Simulation summary

Within GW (G0W0 from PBE), PbGeS2 (Pmc21) is found to have a computed band gap of 1.22 eV. Ga4Sn3Pb (I-42m) was studied in DFT-PBEsol, where its density equals 7.534 g/cm³, its mean distance to the nearest neighbour equals 2.828 Å, its lattice constant a equals 7.762 Å, its lattice constant c equals 6.162 Å and its mean distance from the Ga site to its 6 nearest neighbours equals 2.931 Å. Measurements on BaTiO3 (phase not stated) find an electron mass of 10 m_e (smallest effective mass, slightly oxygen-deficient). Within GLLB-SC, rhombohedral BaTiO3 is found to have a mean electron mass of 1.60 m_e. Within MACE-MPA-0 (machine-learned potential), YbZnS2 (R-3m) is found to have a lowest optical phonon at the zone centre (negative if imaginary) of 31.59 cm⁻¹. InBr (Cmcm) was studied in DFT-PBEsol (remark: without LO-TO splitting), where its top optical phonon equals 100 cm-1. Within revPBE, Ti4Si3Ge (P2/m) (-1.2% biaxial strain in the (001) plane) is found to have a volume of 15.2 Å³/atom. In the lab, unstrained ZnO (P63mc) shows a volume of 11.90 Å³/atom (293 K, diffraction). B1 ZnO (+2% (111) biaxial strain) was studied in rigid-ion Morse (force field), where its volume equals 9.3 Å³/atom. Within DFT-PBEsol, ordered Si0.5Ge0.25Sn0.25 (P3m1) is found to have a lattice constant a of 4.044 Å, a lattice constant c of 6.745 Å, a density of 4.302 g/cm³, a mean distance to the nearest neighbour of 2.450 Å, a shortest distance from Si to its first shell of neighbours of 2.401 Å and a longest distance from Si to its first shell of neighbours of 2.598 Å. Within PBE+U, Hf2ZrTiSe8 (I-4) is found to have a volume of 24.4 Å³/atom. Within DFT-PBEsol, Ag2ZnO4 (I41/amd) is found to have an energy of formation of -0.38 eV/atom. ordered BaZr0.5Ti0.5O3 (P4mm) (-3% biaxial strain parallel to (110), zero out-of-plane strain) was studied in PET-OMAD-S (machine-learned potential) (remark: without LO-TO splitting), where its top optical phonon equals 811 cm-1. Within revTPSS, Bi2FeAlO6 (R3) (+0.8% (11-20) biaxial strain) (remark: doubtful) is found to have a hole mass (harmonic mean over directions) of 2.602 m_e. ordered Sc0.5Al0.5N (P3m1) (+3.6% [11-20] uniaxial strain) was studied in DFT-PBE, where its mean transverse strain equals -1.362 %. TiTaCo6 (P4/mmm) was studied in EAM (force field), where its lowest optical phonon at the zone centre (negative if imaginary) equals 122.0 cm⁻¹. Within DFT-PBEsol, ordered K0.5Na2Li0.5Sb (R-3m) is found to have a mean electron mass of 0.08 m_e. MoSeTe (P3m1) was studied in DFT (LDA) (remark: doubtful: the gap is so narrow that the bands may be crossed or inverted), where its computed band gap equals 0.06 eV. TiSiO4 (I41md) (keeping the GeSiO4 lattice) was studied in DFT-PBE, where its mean electron mass equals 1.86 m_e. SrFe2HfO6 (R3) was studied in DFT (r2SCAN), where its energy of formation equals -2.64 eV/atom. Within DFT-PBEsol, AgScNb2O7 (I-4m2) (at 2.5 GPa) is found to have a lattice constant a of 3.800 Å, a lattice constant c of 20.46 Å, a density of 5.066 g/cm³ and a mean distance to the nearest neighbour of 1.990 Å. A sheet of ZrSe2 was studied in LDA+SOC, where its computed band gap equals 0.15 eV. ordered AlP0.75As0.25 (Cm) (uniaxially strained by -3.6% along [010], zero transverse strain) was studied in revPBE (remark: doubtful), where its mean electron mass equals 0.32 m_e. Within DFT (r2SCAN), ThSi (P63/mmc) (-3% uniaxial strain along [0001]) is found to have a mean Fermi velocity of 3.203 10⁵ m/s and a uniaxial stress, positive in tension of -5.709 GPa. Within PW91, GeSi2 (C2/m) (-3% biaxial strain in the (001) plane) is found to have an energy relative to the unstrained cell of 21.67 meV/atom and a mean in-plane stress, positive in tension of -5.479 GPa. Within DFT-PBE, ordered YSc0.5In0.5N2 (R3m) (-3% (0001) biaxial strain) is found to have a strain normal to the (0001) plane of 1.566 %.